Computed values

1. YTeH in P63/mmc: PBEsol on HSE06 bands+SOC electron mobility at 300 K (mean over directions) 115.3 cm²/(V s), electron mobility at 300 K (in the basal plane) 113.7 cm²/(V s), electron mobility at 300 K (along c) 118.5 cm²/(V s), hole mobility at 300 K (mean over directions) 142.4 cm²/(V s), hole mobility at 300 K (in the basal plane) 183.4 cm²/(V s), hole mobility at 300 K (along c) 60.32 cm²/(V s)
2. Sr2AuP in Fm-3m: PBEsol on HSE06 bands+SOC electron mobility at 300 K (mean over directions) 383.6 cm²/(V s), hole mobility at 300 K (mean over directions) 322.7 cm²/(V s)
3. InAlP2 in P-4m2: PBEsol on HSE06 bands+SOC electron mobility at 300 K (mean over directions) 307.9 cm²/(V s), electron mobility at 300 K (in the basal plane) 246.9 cm²/(V s), electron mobility at 300 K (along c) 429.8 cm²/(V s), electron mobility at 300 K (in the strained plane, on average) 338.3 cm²/(V s), electron mobility at 300 K (normal to the strained plane) 246.9 cm²/(V s), hole mobility at 300 K (mean over directions) 193.2 cm²/(V s); vs lab value: Al0.5In0.5P (alloy, F-43m): electron mobility = 400 cm²/(V s) (1e+17 carriers per cm³, 300 K, n-type, Se-doped)
4. InBN2 in P-4m2, -1.5% uniaxial strain along [001]: PBEsol on HSE06 bands+SOC electron mobility at 300 K (mean over directions) 652.0 cm²/(V s), electron mobility at 300 K (along the stress) 592.6 cm²/(V s), electron mobility at 300 K (across the stress, on average) 681.7 cm²/(V s), hole mobility at 300 K (mean over directions) 84.58 cm²/(V s), hole mobility at 300 K (along the stress) 78.58 cm²/(V s), hole mobility at 300 K (across the stress, on average) 87.58 cm²/(V s)
5. ZrTeS4 in P2/m: PBEsol on HSE06 bands+SOC electron mobility at 300 K (mean over directions) 72.33 cm²/(V s), hole mobility at 300 K (mean over directions) 133.1 cm²/(V s)
6. NaSnP in P63mc: PBEsol on HSE06 bands+SOC electron mobility at 300 K (mean over directions) 227.0 cm²/(V s), electron mobility at 300 K (along c) 152.0 cm²/(V s), hole mobility at 300 K (mean over directions) 40.99 cm²/(V s), hole mobility at 300 K (in the basal plane) 6.966 cm²/(V s), hole mobility at 300 K (along c) 109.0 cm²/(V s)
7. BeO in P42/mnm: PBEsol on HSE06 bands+SOC electron mobility at 300 K (mean over directions) 429.3 cm²/(V s), electron mobility at 300 K (in the basal plane) 404.6 cm²/(V s), electron mobility at 300 K (along c) 478.9 cm²/(V s)
8. GaAlN2 in P-4m2, (001) in-plane biaxial strain of +0.8%: PBEsol on HSE06 bands+SOC electron mobility at 300 K (mean over directions) 1210 cm²/(V s), electron mobility at 300 K (in the strained plane, on average) 1210 cm²/(V s), electron mobility at 300 K (normal to the strained plane) 1210 cm²/(V s); vs lab value: Al0.5Ga0.5N (alloy, P63mc): electron mobility = 33.6 cm²/(V s) (film, doped, 1.4e+18 carriers per cm³, 295 K, Hall mobility, van der Pauw Hall effect)